DFT results

[SCAN] Mg2WMo in P4mm: DOS near EF (about ±0.2 eV) = 0.682 states/eV per atom, ⟨vF⟩ = 3.667 10⁵ m/s
[PET-MAD-S 1.6 (machine-learned potential)] A15 Ta3Au: polycrystalline longitudinal elastic wave velocity vl = 3.785 km/s, isotropic aggregate VS = 1.836 km/s, θD from elastic constants = 235.8 K
[r²SCAN+D3(BJ)] Pt3MoSe6Te2 in Pmm2, on the lattice of W3MoSe6Te2: mean NN distance = 2.561 Å, average Pt-site bond length (6 nearest neighbors) = 2.636 Å
[r²SCAN] Sr2Pd4ZnSi3 in P-4m2: a = 4.350 Å, lattice parameter c = 9.903 Å, ρ_calc = 6.651 g/cm^3, mean NN distance = 2.643 Å
[HSE06] Ba2Y2O5 in P21/c, on the lattice of Ba2Bi2O5 (remark: doubtful: a control may not isolate what it is meant to, or may not be quite as described): theoretical band-gap energy = 4.51 eV
[LDA] Ca2ScNbO6 in Fm-3m: formation energy = -3.39 eV atom⁻¹
[SevenNet-l3i5 (machine-learned potential)] ordered Ge5Sn1.5Si0.5C in Cm, +2.4% uniaxial strain along [010]: ΔE vs. the undeformed cell = 1.927 meV atom⁻¹, uniaxial tensile stress (negative in compression) = 1.149 GPa
[HSE06+D3(BJ)] ordered TiS0.2SeTe0.8 in P3m1: theoretical band-gap energy = 0.00 eV
[PBEsol] Nb8Re in I4/mmm, at 12 GPa: atomic volume = 16.2 Å^3/atom
[PBEsol] Cu10Au2In3Bi in Pmmm, on the lattice of Pd10Au2In3Bi: DOS near EF (about ±0.4 eV) = 0.326 states/eV per atom
[PET-MAD-S 1.6+D3(BJ) (machine-learned potential)] Hg3Be5S7Se in P3m1, +1.6% biaxial strain in the (10-10) plane: ΔE vs. the undeformed cell = 4.422 meV atom⁻¹, average in-plane stress (σxx + σyy)/2 (tensile > 0) = 2.421 GPa
[PET-OMat-S (machine-learned potential)] CoNi4Ru2Al4 in P3m1: elastic modulus C44 = 37.08 GPa, νH = 0.366, polycrystalline longitudinal elastic wave velocity vl = 5.709 km/s, isotropic aggregate VS = 2.624 km/s, θD from elastic constants = 374.7 K
[r²SCAN] Ag2Te3 in Fdd2, +1.8% shear strain between [001] and [100]: ΔE vs. the undeformed cell = 0.574 meV atom⁻¹, σ_shear = 0.326 GPa
[HSE06] TiFe2In in P4/mmm (remark: doubtful: it includes the strain energy of another functional's geometry): formation energy = -0.08 eV atom⁻¹
[EAM (force field)] Co2Cu3Fe3 in Pm (remark: without LO-TO splitting): highest-frequency Γ mode without LO–TO splitting = 287 cm^-1
[revPBE0] KNbO3 in Amm2 (remark: doubtful: a reported test of magnetic order or of stability may not show what is said of it): theoretical direct band gap = 5.309 eV
[HSE06] PdPt3In4 in Im-3m, +1.5% uniaxial strain along [110]: DOS near EF (about ±0.2 eV) = 0.288 states/eV per atom, ΔE vs. the undeformed cell = -0.597 meV atom⁻¹, uniaxial tensile stress (negative in compression) = 0.766 GPa
[PBEsol] CsAu2As in Cmcm: formation energy = -0.28 eV atom⁻¹
[r²SCAN+SOC] MgCd2Sc6Al3 in C2/m: formation energy = -0.38 eV atom⁻¹
[r²SCAN] ScGa5B2N8 in P3m1, on the lattice of ScAl5B2N8: orientationally averaged effective hole mass (harmonic average) = 0.750 m0
[HSE06] Cu2CaGeTe4 in I-42m: theoretical direct band gap = 1.536 eV
[PET-OMat-S (machine-learned potential)] VMoF6 in R-3: arithmetic mean of the Voigt and Reuss shear moduli = 20.04 GPa, Hill-averaged Young's modulus = 40.88 GPa, elastic modulus C11 = 40.18 GPa, elastic modulus C12 = -19.16 GPa, elastic modulus C13 = 18.28 GPa, elastic modulus C33 = 61.08 GPa
[r²SCAN] PdAuIn in I4mm, -1.5% uniaxial strain along [001]: atomic volume = 17.7 Å^3/atom
[r²SCAN+D3(BJ)] HfTiVTe6 in P3m1, -0.8% biaxial strain in the (0001) plane: DOS near EF (about ±0.2 eV) = 0.504 states/eV per atom, spin polarisation near the Fermi level = 44.33 %, largest local spin magnetic moment μ_spin = 1.688 μ_B, ΔE vs. the undeformed cell = 0.929 meV atom⁻¹, average in-plane stress (σxx + σyy)/2 (tensile > 0) = -0.666 GPa
[r²SCAN] Ti5Al2C3 in R-3m, -1% uniaxial strain along [11-20]: atomic volume = 13.1 Å^3/atom
[LDA (VWN)] NiAs-type NbS in P6_3/mmc, at 2.5 GPa: DOS near EF (about ±0.2 eV) = 0.676 states/eV per atom, ⟨vF⟩ = 5.120 10⁵ m/s
[LDA] NpCuAsO in P4/nmm: DOS near EF (about ±0.2 eV) = 1.405 states/eV per atom, spin polarisation near the Fermi level = 93.97 %, largest local spin magnetic moment μ_spin = 2.692 μ_B
[r²SCAN+D3(BJ)] CH6BF4N3 in R3m, at 1 GPa: atomic volume = 8.3 Å^3/atom [experiment: CH6BF4N3 (R3m) at ambient pressure: volume 9.73 Å³/atom (diffraction)]
[SevenNet-l3i5 (machine-learned potential)] Ru4PtRh3Co6 in Pm: formation energy = 0.12 eV atom⁻¹
[PBEsol] NiIr7 in I4/mmm, on the lattice of NiCu7: theoretical band-gap energy = 0.00 eV
[r²SCAN] Cr2Hf2C3 in R3m, +2% biaxial strain in the (10-10) plane: ΔE vs. the undeformed cell = 10.74 meV atom⁻¹, average in-plane stress (σxx + σyy)/2 (tensile > 0) = 7.351 GPa
[r²SCAN] AuAlS2 in R3m: effective mass of electrons = 0.18 m0